Simulation summary

When ZrRuNb2N4 (space group P-6m2, no. 187) (using the ZrTaNb2N4 cell parameters) is calculated with DFT (LDA) (remark: doubtful), the mean density of states in a window of roughly ±0.2 eV centred on E_F is 0.499 states/eV per atom. Experiment gives Hf (P63/mmc) a shear modulus of 55.8 GPa (polycrystal, 293 K), a Young's modulus of 137.9 GPa, a C11 of 181.1 GPa (single crystal, 300 K) and a C12 of 77 GPa (experimental value quoted from Landolt-Börnstein). We ran DFT-PBEsol on hcp Hf and found that its mean density of states in a window of roughly ±0.2 eV centred on E_F is 0.806 states/eV per atom, its mean magnitude of the group velocity on the Fermi surface is 3.926 10⁵ m/s, its VRH shear modulus G is 56.65 GPa, its aggregate Young's modulus Y (VRH) is 146.0 GPa, its C11 is 190.5 GPa and its C12 is 75.25 GPa. We ran DFT-PBE on B2NAs (space group P-4m2, no. 115) (ε_biax = +2% in the (100) plane, all other strains zero) and found that its strain energy is 11.94 meV/atom and its average in-plane normal stress (+ tensile, − compressive) is 9.485 GPa. We ran DFT-PBEsol on CaSi2 (space group I41/amd) and found that its incompressibility is 65 GPa. We ran DFT-HSE06 on KNaTe (space group P4/nmm, no. 129) and found that its calculated E_g is 2.86 eV. We ran WC on Zn3Ga2 (space group R-3m, no. 166) and found that its mean density of states in a window of roughly ±0.2 eV centred on E_F is 0.356 states/eV per atom. When LuScP2O8 (space group I-4m2, no. 119) is calculated with AM05, the calculated E_g is 4.41 eV. We ran DFT-r2SCAN on hexagonal WC (space group P-6m2, no. 187) (at 7.5 gigapascals) and found that its mean density of states in a window of roughly ±0.2 eV centred on E_F is 0.130 states/eV per atom, its intraband plasma frequency ω_p (isotropic average) is 3.202 eV, its ab-plane unscreened plasma frequency is 3.229 eV, its bare c-axis plasma frequency ω_p,c is 3.147 eV, its orientation-averaged ρλ product is 27.32 10⁻¹⁶ Ω m² and its basal-plane resistivity scaling figure of merit (ρ_0λ) is 25.89 10⁻¹⁶ Ω m². When c-BN ((001) in-plane biaxial strain of +2%) is calculated with DFT-PBEsol, the CBM effective mass is 0.39 m0. When LaLiGe (space group P6_3mc, no. 186) is calculated with DFT-PBEsol (remark: without LO-TO splitting), the top zone-centre optical mode is 403 cm^-1. As measured, CsCl (CsCl type, Pm-3m) has a band gap of 8.3 eV (mostly low-temperature values). When rock-salt CsCl (space group Fm-3m) is calculated with DFT-r2SCAN, the calculated min. direct gap is 5.559 eV. When Ge3Sn (space group P-4m2, no. 115) is calculated with DFT-PBEsol, the average volume per atom is 25.7 Å³ per atom.